First-principles data

ε-Fe3Ge was studied in LDA, where its density of states N(E) averaged over approximately EF ± 0.4 eV equals 1.047 states/eV per atom, its degree of spin polarisation around EF equals -21.07 % and its highest spin moment of any atom equals 1.907 μ_B. Experimentally, it has an ordered moment of 2 μB (hexagonal kagome, Mn3Sn type, for Fe).
Within r²SCAN, the neutral Co_Zr defect in Hf2Zr2Co2In5 (space group P2/m, #10) (33-atom supercell) (remark: doubtful) is found to have a density of states N(E) averaged over approximately EF ± 0.4 eV of 0.520 states/eV per atom, a degree of spin polarisation around EF of -2.72 %, a M_tot per cell of 4.26 μ_B and a highest spin moment of any atom of 2.072 μ_B.
Within r2SCANh, the Sn_Pb defect in LiZrRhPb (space group F-43m, #216) (substituted fraction x = 1/8) is found to have a computed largest Eg near the Fermi energy of 1.801 eV and a computed E_gap (HOMO-LUMO) of 1.801 eV.
Within r²SCAN, a (111) slab of Ti3Sb (space group Pm-3m, #221) (4.7 Å thick) is found to have a density of states N(E) averaged over approximately EF ± 0.2 eV of 1.489 states/eV per atom.
A (100) film of ordered W0.5Mo0.5 (film thickness ~8 Å) was studied in HSE, where its density of states N(E) averaged over approximately EF ± 0.2 eV equals 0.789 states/eV per atom.
Within rVV10, the P_Se defect (site 2 of 4) in In2GaSe2S (space group P3m1, #156) (substituted fraction x = 1/16) (remark: doubtful) is found to have a ΔE_sub of 1.65 eV.
Ba4Pt8AsP3 (space group C222, #21) was studied in PET-MAD-S 1.6 (machine-learned potential), where its mean atomic volume equals 26.7 Å³/atom.
Within optB86b-vdW, a neutral Br-on-S antisite in Cs2NbSBr5 (space group I4mm) (36-atom cell) is found to have a computed largest Eg near the Fermi energy of 1.244 eV and a computed E_gap (HOMO-LUMO) of 0.000 eV.
Within GGA-PBEsol, a (100) slab of CsAuSe3 (space group C2/c, #15) (9.1 Å thick) is found to have a conduction band minimum below the vacuum level of 3.63 eV.
A neutral Mo vacancy in V3Mo3Sn2 (space group R32) (32-atom cell, from the pure elements) was studied in PET-OMat-S (machine-learned potential), where its formation energy equals 2.07 eV.
Ca4FeNi2C5 (space group C2/m, #12) was studied in r²SCAN (remark: not the ground state), where its density of states N(E) averaged over approximately EF ± 0.4 eV equals 0.270 states/eV per atom, its degree of spin polarisation around EF equals -22.03 % and its highest spin moment of any atom equals 2.623 μ_B.
Within r²SCAN, the Ru_Co defect (next to 4 Co and 8 Pt) in Co2Pt2PdNi (space group P4mm, #99) (x_Ru = 12.5%) is found to have a density of states N(E) averaged over approximately EF ± 0.4 eV of 0.942 states/eV per atom, a degree of spin polarisation around EF of -59.06 %, a M_tot per cell of 22.99 μ_B and a highest spin moment of any atom of 2.237 μ_B.